DFT results

Ti7HfSi7Ge (Pm, monoclinic), under 4.5 GPa pressure by r2SCAN meta-GGA → mean atomic volume 14.8 Å³ per atom
ZrHfSn2O6 (Fm-3m, cubic) by MACE-MPA-0 (machine-learned potential) (remark: without LO-TO splitting) → maximum zone-center phonon frequency (no LO-TO splitting) 817 cm^-1
ScAlNb2O8 (C222), +3.6% biaxial strain in the (010) plane by r2SCAN meta-GGA → calculated lowest direct bandgap 2.245 eV
Cu2LiAgTe2 (P-3m1, trigonal) by PET-OMAD-S (machine-learned potential) → bulk modulus B0 59 GPa
CdZnMg4O6 (Pm, monoclinic), biaxially strained by +0.5% in the (001) plane by PBE0 → calculated lowest direct bandgap 4.853 eV
NiCoRuCu (F-43m, cubic) by GGA-PBEsol → unit-cell parameter a 5.721 angstrom, ρ_calc 10.01 g/cc, mean distance to the closest neighbouring atom 2.477 angstrom
PtGeSeTe (P4/mmm, tetragonal) by r2SCAN meta-GGA → ΔHf -0.10 eV atom⁻¹
PbGeC2 (P-4m2, tetragonal), uniaxially strained by -1% along [110] by GGA-PBEsol (remark: without LO-TO splitting) → maximum zone-center phonon frequency (no LO-TO splitting) 637 cm^-1
PbTh (Pm-3m, cubic) by r2SCAN+SOC (remark: doubtful) → mean Fermi velocity ⟨vF⟩ 2.484 10⁵ m/s
CuO (P4_2/mmc, tetragonal), uniaxially strained by -1% along [110] by r2SCAN meta-GGA → DOS within ~0.2 eV of EF 0.555 states/eV per atom, mean Fermi velocity ⟨vF⟩ 2.949 10⁵ m/s, strain-induced change in total energy 0.067 meV per atom, uniaxial tensile stress (negative in compression) -0.189 GPa
Ga2PF (R3m, rhombohedral) by DFT-LDA (remark: doubtful: it includes the strain energy of another functional's geometry) → ΔHf -1.01 eV atom⁻¹
Ag2H6SeSO10 (P1, triclinic), constrained to the Na2H6SeSO10 lattice by GGA-PBEsol (remark: without LO-TO splitting) → maximum zone-center phonon frequency (no LO-TO splitting) 3200 cm^-1
PdSi2 (P6_3/mmc, hexagonal) by PET-OMat-S (machine-learned potential) → mean atomic volume 15.4 Å³ per atom
Zr2PbBaO6 (Amm2, orthorhombic) by r2SCAN meta-GGA (remark: doubtful: it includes the strain energy of another functional's geometry) → ΔHf -3.15 eV atom⁻¹
CuPt-ordered AlGaAs2, uniaxially strained by +3% along [0001] by CHGNet 0.3.0 (machine-learned potential) (remark: without LO-TO splitting) → maximum zone-center phonon frequency (no LO-TO splitting) 214 cm^-1
Ni2ZnGe (Fm-3m) by PET-OMat-S (machine-learned potential) → mean atomic volume 12.3 Å³ per atom
AlAgCo (P3m1, trigonal), biaxially strained by +1.6% in the (0001) plane by EAM (force field) → strain-induced change in total energy 5.306 meV per atom, half-trace of the in-plane stress tensor (compression negative) 3.449 GPa
Nb2Cr2CN (P4mm) by GGA-PBE → DOS within ~0.2 eV of EF 0.428 states/eV per atom
WNbSe4 (P-3m1, trigonal), biaxially strained by -0.8% in the (0001) plane by r2SCAN+D3(BJ) → unit-cell parameter a 3.348 angstrom, lattice parameter c 25.95 angstrom, ρ_calc 7.811 g/cc, mean distance to the closest neighbouring atom 2.557 angstrom, shortest Nb–X distance (X in the first shell) 2.574 angstrom, longest Nb–X distance (X = first-shell neighbor) 2.575 angstrom
orthorhombic SiS2 (Ibam) by PBE+D3(BJ) → mean atomic volume 23.8 Å³ per atom; vs measured: volume = 24.96 Å³/atom (diffraction)
VTaO5 (Pm, monoclinic) by PET-OMat-S (machine-learned potential) → mean atomic volume 13.0 Å³ per atom; vs measured: VTaO5 (Pnma): volume = 16.19 Å³/atom (diffraction)
NaLiSb2F12 (R-3m) by GGA-PBEsol → mean atomic volume 16.7 Å³ per atom
PtVSe4 (C2/m, monoclinic) by PBE+D3(BJ) → unit-cell parameter a 12.38 angstrom, lattice constant b 3.555 angstrom, lattice parameter c 6.299 angstrom, ρ_calc 7.791 g/cc, mean distance to the closest neighbouring atom 2.509 angstrom, β angle of the conventional unit cell 120.2 deg
InPS2Te2 (C2, monoclinic), biaxially strained by -1% in the (001) plane by PBE+D3(BJ) → unit-cell parameter a 8.489 angstrom, lattice parameter c 5.721 angstrom, ρ_calc 4.441 g/cc, mean distance to the closest neighbouring atom 2.308 angstrom, shortest Te–X distance (X in the first shell) 2.517 angstrom, longest Te–X distance (X = first-shell neighbor) 2.781 angstrom
AgKH2O2 (Pm, monoclinic) by r2SCAN meta-GGA → calculated lowest direct bandgap 1.460 eV
AuPS4 (I-4) by PET-OMAD-S (machine-learned potential) (remark: doubtful: it relaxed to a cell whose proportions differ from the given one's by over 8%) → mean atomic volume 21.5 Å³ per atom; vs measured: AuPS4 (P-1): volume = 26.50 Å³/atom (diffraction)
WN (P6_3/mmc, hexagonal) by GGA-PBE → DOS within ~0.2 eV of EF 0.408 states/eV per atom, mean Fermi velocity ⟨vF⟩ 7.953 10⁵ m/s, energy relative to the WC-type phase -102.0 meV per atom
ZrSiGeC (R3m) by PW91 → calculated Eg 0.00 eV
TaLa3O7 (C222_1, orthorhombic) by GGA-PBEsol → ρ_calc 7.200 g/cc, mean distance to the closest neighbouring atom 2.152 angstrom, unit-cell parameter a 7.662 angstrom, lattice constant b 10.98 angstrom, lattice parameter c 7.780 angstrom, average distance from the La site to the atoms in its nearest-neighbour shell 2.472 angstrom
spinel V3O4, biaxially strained by -2.4% in the (001) plane by AM05 → total magnetic moment per atom 0.92 μB per atom
Sc2In2AlN5 (R3m) by GGA-PBEsol → calculated Eg 0.92 eV
4H-Au (P63/mmc) by PW91 → mean Fermi velocity ⟨vF⟩ 13.06 10⁵ m/s